We ran DFT (r2SCAN) on Mg2RuCu (P4/mmm) (+2% biaxial strain in the (110) plane) and found that its D(E) averaged from about 0.2 eV below to about 0.2 eV above E_F is 0.445 states/eV per atom, its Fermi velocity averaged over the Fermi surface is 4.633 10⁵ m/s, its elastic strain energy is 6.729 meV atom⁻¹ and its mean in-plane stress (negative in compression) is 3.572 GPa.

We ran PET-MAD-S 1.6+D3(BJ) (machine-learned potential) on CH8AsN3O4 (P21/c, No. 14) and found that its V/N is 9 Å^3/atom. When it is measured, the volume is 9.58 Å³/atom (295 K, diffraction).

We ran DFT (r2SCAN) on Cr2NiAg intermetallic (P4/mmm, No. 123) and found that its net magnetization is 0.0 μB/atom.

We ran hybrid DFT (HSE06) on Cu3Se2 (R32) (at 8 GPa) and found that its calculated band-gap energy is 0.0 eV.

When BaCaScNbO6 (R3, No. 146) is calculated with DFT (r2SCAN), the V/N is 13 Å^3/atom.

We ran PET-OMAD-S (machine-learned potential) on Sn2Hg3Se2Te3 (C2/m, No. 12) and found that its lowest q = 0 optical phonon frequency ν_opt (minus sign if imaginary) is 25.64 cm⁻¹.

When TiAu intermetallic (Pm-3m, No. 221) (on the lattice of WAu) is calculated with DFT (LDA) (remark: doubtful), the net magnetization is 0.0 μB/atom.

When lithium titanium selenide (LiTiSe2) (R-3m, No. 166) (on the lattice of LiCrSe2) is calculated with DFT (r2SCAN), the D(E) averaged from about 0.2 eV below to about 0.2 eV above E_F is 0.338 states/eV per atom, the Fermi velocity averaged over the Fermi surface is 2.244 10⁵ m/s, the degree of spin polarisation around E_F is 92.39 % and the largest atomic spin magnetic moment is 0.874 μB.

When NbPt2S4Se2 (C2/m, No. 12) is calculated with rev-vdW-DF2, the D(E) averaged from about 0.2 eV below to about 0.2 eV above E_F is 0.523 states/eV per atom.

We ran BEEF-vdW on CdSc2Ni intermetallic (P4/mmm, No. 123) and found that its D(E) averaged from about 0.2 eV below to about 0.2 eV above E_F is 0.769 states/eV per atom and its Fermi velocity averaged over the Fermi surface is 4.051 10⁵ m/s.

We ran DFT (LDA) on fcc Ar (Fm-3m) (at 2 GPa) and found that its m_e* is 0.46 m₀. Experimentally, Ar (solid, Fm-3m) at ambient pressure has an electron mass of 0.5 m_e (from Wannier series of Xe impurity, impurity exciton spectra).

When palladium gallium tin germanide (Pd8Ga6SnGe) (R3, No. 146) (+0.5% biaxial strain in the (0001) plane) is calculated with DFT (r2SCAN), the cell parameter a is 7.047 Å, the c-axis length is 17.21 Å, the theoretical density is 9.834 g/cm^3, the mean nearest-neighbor separation is 2.567 Å, the shortest center-to-vertex distance in the Pd coordination polyhedron is 2.545 Å and the maximum first-shell bond length around palladium is 3.144 Å.